CuAl2-type FeGe2 by RPBE -> atomic volume 14.8 Å³ per atom
CoSc2 [No. 140] by PET-OMat (a learned potential that was trained on PBE), at its own relaxed structure and not DFT's -> formation enthalpy -0.26 eV per atom [observed: formation enthalpy -80.09 kJ/mol, or -0.2767 eV/atom (powder, direct synthesis calorimetry)]
Eu [No. 229] by PBE0 -> isotropic shear modulus 10.4 GPa, polycrystalline elastic modulus E 24.6 GPa, isotropic transverse contraction ratio 0.182 [observed: Eu (bcc, Im-3m): shear modulus 7.8 GPa (300 K), Young's modulus 18.2 GPa (298 K), Poisson's ratio 0.152]
KH3Se2O6 [Pbcn], on the r2SCAN+rVV10 structure by LC-ωPBE -> computed energy gap 11.68 eV [observed: optical gap 4.88 eV (single crystal, 293 K, optical absorption edge)]